Formula & Space group & System & Method & Remark & Result & lab value \\
\hline
Ba$_{3}$SrSi$_{8}$ & Cmmm & (001) biaxial strain, ε = -1.6% & PET-OMAD-S (machine-learned potential) & - & cell volume per atom 23.8 Å³ per atom & - \\
MgZnO$_{2}$ & P3m1 & (0001) biaxial strain, ε = +2.4% & GW (G0W0 from PBE) & - & calculated minimum direct band gap 3.279 eV & MgZnO2 (alloy, P63mc): band gap 4.5 eV (film) \\
2H-WSSe & P63mc & -1% biaxial strain in the (0001) plane & PET-OMat-S+D3(BJ) (machine-learned potential) & - & lowest ω$_{opt}$(Γ) (< 0 if imaginary) 23.35 cm^-1 & - \\
GeSiO$_{4}$ & Ima2 & pressurized to 3 GPa & DFT-PBE & - & electron effective mass m* 0.53 m_e & - \\
SrHfZn$_{6}$Ge$_{3}$ & P$\bar{6}$ & - & DFT-PBE & doubtful: it includes the strain energy of another functional's geometry & formation enthalpy -0.19 eV atom⁻¹ & - \\
AlP & R-3m & - & GFN1-xTB (tight binding) & - & elastic stiffness c44 25.81 GPa; Voigt-Reuss-Hill Poisson ratio ν$_{VRH}$ 0.298; empirical Vickers hardness estimate 3.927 GPa; longitudinal wave velocity of the polycrystalline aggregate 6.545 km s⁻¹; transverse acoustic velocity v$_{T}$ in polycrystalline form 3.509 km s⁻¹; θ$_{D}$ from elastic constants 411.5 K & AlP (F-43m): Debye temperature 687 K (300 K); AlP (zincblende, F-43m): Knoop hardness 500 kgf/mm² \\
D03 Fe$_{3}$Ge & - & - & RPBE & - & cell volume per atom 12.2 Å³ per atom & Fe3Ge (P63/mmc): volume 12.21 Å³/atom (diffraction) \\
K3Ru2OBr10 & I4/mmm & - & MACE-MPA-0 (machine-learned potential) & - & cell volume per atom 32.8 Å³ per atom & - \\
MgCdZnS$_{3}$ & P3m1 & - & HSE06@PBE & - & calculated band gap E$_{g}$ 2.63 eV & - \\
Ge5Si9 & C2 & +0.8% biaxial strain in the (001) plane & DFT-PBE & - & cell volume per atom 21.9 Å³ per atom & - \\
Zn$_{8}$Se$_{7}$Te & R3m & +1.5% uniaxial deformation along [0001] & DFT-PBEsol & - & a 4.012 Å; length of lattice vector c 80.06 Å; density 5.372 g/cm³; average nearest-neighbour interatomic distance 2.463 Å; minimum first-shell distance around Se 2.441 Å; first-shell Se bond distance (max.) 2.461 Å & - \\
VNbSiN & R3m & pressurized to 3 GPa & PET-OMat-S (machine-learned potential) & - & cell volume per atom 12.6 Å³ per atom & - \\